DFT results

crystal	symmetry	system	functional	remark	result	observed
Hf2Ti3N5	Immm	-	DFT (PBE)	-	DOS within ~0.2 eV of EF 0.358 states/eV per atom	-
rhombohedral LaAlO3	R-3c	-	DFT (PBEsol)	-	cell volume per atom 10.8 Å^3/atom	volume 10.85 Å³/atom (diffraction)
hcp Ge	P63/mmc	(0001) surface, 5.0 Å film	DFT (PBEsol)	-	workfunction 4.10 eV	Ge (diamond, Fd-3m): work function 5 eV
Ru2Br3I3	Amm2	-	PBE+D2	doubtful: it includes the strain energy of another functional's geometry	E_f -0.41 eV atom⁻¹	-
(10-10)-oriented AlNi surface	R-3m	5.5 Å film	DFT (PBE)	-	γ_surf 1.63 J/m²	-
(110)-oriented AlSc2N3 surface	I4/mmm	8.8 Å film	r2SCANh	-	IP 4.11 eV	-
Al2B3As4P	Cm	-	DFT (PBEsol)	-	crystal density 4.199 g/cm³; average nearest-neighbour interatomic distance 2.126 Å; lattice constant a 12.04 Å; b-axis length 3.547 Å; unit-cell parameter c 8.856 Å; β angle of the conventional unit cell 119.3 °	-
Hf2TaC3	C2/m	(100) surface, 13.6 Å film	DFT (PBEsol)	doubtful: the k-mesh, or the interpolation on it, may be too coarse	DOS within ~0.2 eV of EF 0.179 states/eV per atom	-
In4TeSSe2	Cm	-	PBE+D3(BJ)	doubtful: the gap is so narrow that the bands may be inverted	me* 0.06 m0	-
NbWS4	P-6m2	-	GFN1-xTB (tight binding)	-	DOS within ~0.4 eV of EF 0.492 states/eV per atom	-
(010)-oriented IrRhO4 surface	Cmmm	9.7 Å film	PW91	doubtful: it includes the strain energy of another functional's geometry	γ_surf 1.22 J/m²	-
(100)-oriented NiCoRu surface	P2_1/m	8.7 Å film	RPBE	doubtful: it includes the strain energy of another functional's geometry	γ_surf 2.54 J/m²	-
Sn4Ge2SeTe5	P3m1	neutral Ge-on-Te antisite (site 1 of 5), 36-atom cell, from the pure elements	MACE-MPA-0 (machine-learned potential)	-	E_f 1.28 eV	-
IClF6	Cm	-	DFT-LDA	-	calculated band-gap energy 1.34 eV	-
ScInO3	R-3	(0001) surface, 19.4 Å film	SevenNet-l3i5+D3(BJ) (machine-learned potential)	-	γ_surf 1.34 J/m²	-
Ta2Nb2C3	R3m	V substituting for Ta (3-fold site), 1 in 8	DFT (PBE)	-	DOS within ~0.4 eV of EF 0.376 states/eV per atom	-